Calculated properties

| compound | space group | method | result | experimental value |
|---|---|---|---|---|
| CsMnVO$_{4}$ | F-43m | r²SCAN+U | calculated direct band gap 3.05 eV | - |
| PbBr$_{2}$ (lead bromide) | Fm-3m | HSEsol | calculated direct band gap 3.82 eV; theoretical density 6.34 g/cm3 | PbBr2 (Pnma): optical gap 3.93 eV (8 K, two-photon excitation spectroscopy), density 6.67 g/cm³ |
| Li$_{3}$AuO$_{4}$ | Cmmm | HSE | calculated direct band gap 1.63 eV | - |
| NaAlGe2O6 | R3 | r²SCAN | calculated direct band gap 4.19 eV | - |
| CdGeN2 | Pna21 | HSE | calculated direct band gap 2.31 eV | - |
| CsKPdPo$_{2}$ | Pmmn | HSE | calculated direct band gap 1.60 eV | - |
| LiThFeH5 | P-4m2 | HSE | calculated direct band gap 1.10 eV | - |
| Be$_{2}$AlNbN$_{4}$ | I-4 | r²SCAN | calculated direct band gap 3.76 eV | - |